formula, symmetry, case, theory, remark, result, experimental value
LaRhAsF(100), P4/nmm, 12.0 Å film, DFT (r2SCAN), -, mean distance to the nearest neighbour 2.464 Å; distance between the film's outermost nuclei 11.58 Å; shortest distance between two atoms 2.323 Å, -
CrGa3, P42/mnm, "neutral V_Cr center, 32-atom cell, Ga-rich", WC, doubtful: it includes the strain energy of another functional's geometry, defect formation energy 1.36 eV, -
CdSn2O2Br2, -, sheet, hybrid DFT (HSE06), -, electron affinity 3.08 eV, -
Y4Au5In, P4/mmm, -, DFT (r2SCAN), -, energy of formation -0.83 eV per atom, -
Zr2Co2Cu(100), P4/mbm, 13.2 Å film, vdW-DF2, -, work function 3.95 eV, -
FeCoPt(11-20), P-6m2, 10.2 Å film, EAM (force field), -, surface energy 2.26 J/m², -
Cu2AgAuGa4O8, C2/m, -, hybrid DFT (HSE06), -, mean distance from Au to its 2 nearest neighbours 1.999 Å; mean distance from Cu to its 2 nearest neighbours 1.917 Å, -
Ba2IrO4, I4/mmm, -, DFT-PBEsol, -, lattice constant a 3.993 Å; lattice constant c 13.19 Å, "a = 4.03, c = 13.333 Å (K2NiF4-type layered perovskite, tetragonal)"
9R-BaRuO3, R-3m, "Se substituting for O (site 1 of 2), 1 in 18", DFT (r2SCAN), -, substitution energy 3.90 eV, -
Au2ZnGa2(0001), P-3m1, 5.3 Å film, DFT-PBEsol, -, density of states within about 0.2 eV of the Fermi level 0.503 states/eV per atom, -
blue gold (AuIn2), -, -, DFT (r2SCAN), -, density of states within about 0.4 eV of the Fermi level 0.329 states/eV per atom, -
Mg7In2Ga2, C2/m, "(100) surface, 3.4 Å film", WC, -, density of states within about 0.2 eV of the Fermi level 0.598 states/eV per atom, -